Comparing methods with experiment: volume

brownmillerite Sr2In2O5: calculated: r²SCAN+rVV10 15.43 Å³/atom; GGA-PBEsol 15.42 Å³/atom; r²SCAN 15.6 Å³/atom | measured: 15.46 Å³/atom (diffraction)
orthorhombic Ni3(AsO4)2: calculated: r²SCAN 10.43 Å³/atom; r²SCAN+U+rVV10 10.4 Å³/atom; r²SCAN+U 10.51 Å³/atom | measured: 10.51 Å³/atom (diffraction)
Tb2InGe2 (P4/mbm): calculated: r²SCAN 22.77 Å³/atom | measured: 22.50 Å³/atom (120 K, diffraction)
Ce3(BO3)2Cl3 (P63/m): calculated: r²SCAN+U 15.36 Å³/atom | measured: 15.21 Å³/atom (diffraction)
C6H15N3O7 (P21): calculated: rVV10 8.518 Å³/atom; r²SCAN+D3(BJ) 8.384 Å³/atom; r²SCAN+rVV10 8.28 Å³/atom | measured: 8.63 Å³/atom (98 K, diffraction)
LiEu4B3N6 (Im-3m): calculated: r²SCAN 14.02 Å³/atom; GGA-PBE 14.07 Å³/atom; PBE+U 14.73 Å³/atom | measured: 14.62 Å³/atom (diffraction)
NaCl-type LuN: calculated: r²SCAN 13.29 Å³/atom; PBE0 13.47 Å³/atom; LDA 12.65 Å³/atom | measured: 13.53 Å³/atom (diffraction)
NiAs-type PtBi (P63/mmc): calculated: GGA-PBEsol 22.62 Å³/atom; GGA-PBE 23.66 Å³/atom; r²SCAN 23.02 Å³/atom | measured: 22.13 Å³/atom (diffraction)
C14H8N2O6U (P-1): calculated: r²SCAN+rVV10 10.77 Å³/atom | measured: 11.43 Å³/atom (293 K, diffraction)
Pr4(SeO3)2(SeO4)F6 (C2/c): calculated: r²SCAN 14.37 Å³/atom | measured: 14.25 Å³/atom (diffraction)
Ni3B (Pnma): calculated: GGA-PBEsol 9.09 Å³/atom; PBE0 9.11 Å³/atom; HSE 9.12 Å³/atom | measured: 9.48 Å³/atom (293 K, diffraction)
hexagonal perovskite CsVCl3: calculated: r²SCAN 28.22 Å³/atom; HSE 28.85 Å³/atom; GGA-PBE 28.72 Å³/atom | measured: 26.79 Å³/atom (diffraction); 27.28 Å³/atom (diffraction)
LaVO2(IO3)4·H2O (P21): calculated: r²SCAN 14.08 Å³/atom | measured: 14.03 Å³/atom (293 K, diffraction)
K3Na(SO4)2 (P-3m1): calculated: GGA-PBEsol 14.5 Å³/atom; SevenNet-0+D3(BJ) (machine-learned potential) 14.61 Å³/atom; r²SCAN 14.45 Å³/atom | measured: 14.59 Å³/atom (diffraction)
AsSe6IF6 (P2/c): calculated: r²SCAN+rVV10 21.98 Å³/atom | measured: 22.54 Å³/atom (diffraction)
KHgP3O9 (P212121): calculated: r²SCAN 14.04 Å³/atom; r²SCANh 13.99 Å³/atom | measured: 13.96 Å³/atom (diffraction)